In the lab, ZnTe (F-43m) shows a volume of 28.22 Å³/atom (diffraction). PET-OMAD-S (machine-learned potential) predicts that zinc telluride has a volume of 28.0 Å³ per atom.
r2SCAN+rVV10 gives MgSnSe2 (No. 186) a volume of 28.1 Å³ per atom.
HSE gives CuLa3Ge3 (No. 44) (under biaxial strain of -3% in the (001) plane) a volume of 24.0 Å³ per atom.
PET-OMAD-S (machine-learned potential) predicts that CuAu2 (No. 139) has a volume of 15.1 Å³ per atom.
GGA-PBEsol predicts that Ge3Si2 (No. 166) has a volume of 21.6 Å³ per atom.
PET-OMat-S (machine-learned potential) gives GaIn2Fe6Ti3 (No. 71) a volume of 13.5 Å³ per atom.
r²SCAN gives Al2K2SeS3 (No. 1) a volume of 31.3 Å³ per atom.
B1WC predicts that Ba4P2O (Cmce) (+1% biaxial strain in the (001) plane) has a volume of 30.8 Å³ per atom.
GGA-PBEsol predicts that Au2TlNaTe2 (No. 164) has a volume of 27.3 Å³ per atom.
In experiments on PtGe2 (Pnnm), the volume is 17.39 Å³/atom (diffraction). BEEF-vdW predicts that PtGe2 (Pnnm) has a volume of 18.6 Å³ per atom.
GGA-PBEsol predicts that YAgTe2 (P2/m) has a volume of 29.8 Å³ per atom.
PET-OMat-S (machine-learned potential) gives MoRbTeO6 (No. 149) a volume of 17.6 Å³ per atom.